{"compound": "InB4NAs4", "space_group": "R3m, no. 160", "method": "r2SCAN", "remark": "without LO-TO splitting", "maximum zone-center phonon frequency (no LO-TO splitting) [cm^-1]": 945}
{"compound": "HfAl7", "space_group": "Fm-3m, no. 225", "system": "on the lattice of HfGa7", "method": "LDA", "density of electronic states g(E) within roughly 0.2 eV on either side of the Fermi level [states/eV per atom]": 0.541}
{"compound": "MgPt2Si", "space_group": "I4/mmm, no. 139", "method": "HSE06", "minimum optical phonon frequency ω_min at the Γ point (imaginary modes negative) [cm^-1]": -62.62}
{"compound": "ZrTaZn", "space_group": "Imma", "method": "LDA", "volume per atom [Å3/atom]": 17.7}
{"compound": "Sc2O", "space_group": "P-3m1", "method": "HSE06", "E_f [eV per atom]": -1.99}
{"compound": "Rh5Sn3", "space_group": "Cmmm, no. 65", "method": "PET-OMat-S (machine-learned potential)", "B0 [GPa]": 164}
{"compound": "zinc-blende GaN", "measured": "GaN (P63mc): volume 11.52 Å³/atom (diffraction)", "method": "LDA", "volume per atom [Å3/atom]": 11.0}
{"compound": "ordered Cd0.75Hg0.25S0.5Te0.5", "space_group": "P3m1, no. 156", "system": "+1% uniaxial strain along [0001]", "method": "MACE-MPA-0 (machine-learned potential)", "E(ε) − E(0) [meV per atom]": 0.478, "uniaxial tensile stress (negative in compression) [GPa]": 0.489}
{"compound": "ordered Ba0.5Sr0.5Cu2O3", "space_group": "C2/m, no. 12", "method": "PBEsol", "E_f [eV per atom]": -1.34}
{"compound": "NiCu2In", "space_group": "P4/mmm, no. 123", "method": "PET-OMat-S (machine-learned potential)", "E_f [eV per atom]": -0.03}
{"compound": "PdPt2Te3Se3", "space_group": "R3, no. 146", "method": "MACE-MPA-0 (machine-learned potential)", "volume per atom [Å3/atom]": 23.6}
{"compound": "In3P2As", "space_group": "Imm2, no. 44", "method": "PBEsol", "B0 [GPa]": 63}
{"compound": "ordered Cd0.25Zn0.75Se", "space_group": "P-4m2, no. 115", "system": "-1.5% biaxial strain in the (110) plane", "measured": "Cd0.25Zn0.75Se (alloy, F-43m): band gap 2.46 eV (film, 15 K, photoluminescence)", "method": "HSE06", "computed direct gap Eg,dir [eV]": 2.011, "E(ε) − E(0) [meV per atom]": 2.485, "mean biaxial stress (tension positive) [GPa]": -1.098}
{"compound": "GeO2", "space_group": "Ama2, no. 40", "method": "r2SCAN", "minimum optical phonon frequency ω_min at the Γ point (imaginary modes negative) [cm^-1]": 25.68}
{"compound": "AgZn2AlTe4", "space_group": "I-42m, no. 121", "method": "PET-OMat-S (machine-learned potential)", "E_f [eV per atom]": -0.42}
{"compound": "TaTiN2", "space_group": "P31m, no. 157", "method": "SevenNet-0 (machine-learned potential)", "elastic constant C44 [GPa]": 78.74, "Hill-averaged Poisson ratio": 0.367, "polycrystalline P-wave velocity [km s⁻¹]": 6.113, "vt (polycrystal) [km s⁻¹]": 2.803, "θD from elastic constants [K]": 422.0}
{"compound": "ordered Sr0.5Ca0.5AuAs", "space_group": "Imm2, no. 44", "method": "PBEsol", "remark": "doubtful: the cell and its end members may not have kept one structure", "energy of mixing ΔE_mix (reference states: SrAuAs and CaAuAs, both in space group P63/mmc) [meV per atom]": 8.078}
{"compound": "ZrV2C2", "space_group": "R-3m, no. 166", "method": "HSE06", "minimum optical phonon frequency ω_min at the Γ point (imaginary modes negative) [cm^-1]": 136.7}
{"compound": "TiNi2Pb", "space_group": "Fm-3m, no. 225", "method": "HSE06", "minimum optical phonon frequency ω_min at the Γ point (imaginary modes negative) [cm^-1]": 127.2}
{"compound": "ordered In0.2Ga0.8As0.4Sb0.6", "space_group": "R3m, no. 160", "system": "+1.5% uniaxial strain along [0001]", "method": "PBEsol", "density of electronic states g(E) within roughly 0.2 eV on either side of the Fermi level [states/eV per atom]": 0.029, "E(ε) − E(0) [meV per atom]": 1.872, "uniaxial tensile stress (negative in compression) [GPa]": 1.467}
{"compound": "BeZnPb2SbPAs2", "space_group": "P1, no. 1", "method": "optB86b-vdW", "remark": "doubtful: it includes the strain energy of another functional's geometry", "energy of mixing ΔE_mix (reference states: BeZnPb2P2As2 and BeZnPb2Sb2As2, both in space group P1) [meV per atom]": 9.815}
{"compound": "B3 BeSe", "method": "PET-OMat-S (machine-learned potential)", "directionally averaged lattice thermal conductivity κL at 300 K [W/m·K]": 108.2, "lattice thermal conductivity (κxx + κyy + κzz)/3 at 300 K with one isotope per element [W/m·K]": 271.1}
{"compound": "α-Li2O", "system": "+6.75% shear strain between [001] and [110]", "method": "PBEsol", "E(ε) − E(0) [meV per atom]": 6.667, "shear stress σs [GPa]": 3.934}
{"compound": "In2Ga2N3As", "space_group": "P3m1, no. 156", "method": "optB86b-vdW", "density of electronic states g(E) within roughly 0.2 eV on either side of the Fermi level [states/eV per atom]": 0.098}